Simulation summary

MoW3Te8, 2D slab by LDA → E_form -0.12 eV/atom
HfVSe4 (space group P2/m), sheet, 2 layers by r2SCAN+rVV10 → total magnetic moment per atom 0.19 μB/atom
Co2PtAl (space group Pmmm) by PBEsol → E_form -0.28 eV/atom
V5S4 (space group I4/m) by PBEsol → cell parameter a 8.857 Å, c-axis lattice parameter 3.116 Å, density 5.202 g cm⁻³, mean distance to the closest neighbouring atom 2.320 Å, closest atom–atom distance 2.300 Å; vs measured: a = 8.988, c = 3.224 Å (diffraction)
Ga2AlAs3 (space group Imm2), (010) surface plane, slab thickness = 12.1 Å by PBE+D3 → ionisation energy 5.07 eV
Ba2SnPbS4 (space group P21) by r2SCAN → average distance from Sn to its 3 nearest neighbors 2.577 Å, average distance from Pb to its 3 nearest neighbors 2.747 Å
TiSiO4 (titanium orthosilicate) (space group P2) by PBE → calculated width of the largest electronic gap close to EF 3.891 eV, calculated E_gap (HOMO-LUMO) 3.891 eV
W2MoSi6 (space group C2/m), (001) surface plane, slab thickness = 8.9 Å by revPBE → work function 3.97 eV
rock-salt zinc oxide, (110) surface plane, slab thickness = 9.0 Å by HSE06 → calculated E_gap 1.55 eV; vs measured: bulk ZnO (phase not stated): band gap = 3.35 eV (bulk literature value)
Mg2SnSiN4 (space group I-4), point defect Bi_Mg (site 1 of 2), on 1 of 8 sublattice sites by BLYP → calculated E_gap (HOMO-LUMO) 0.000 eV
Ga6As5Sb (space group R3) by PBE (remark: doubtful: it includes the strain energy of another functional's geometry) → E_form -0.28 eV/atom
Zn2SSe (space group R3m), (11-20) surface plane, slab thickness = 7.8 Å by PBEsol → ionisation energy 5.87 eV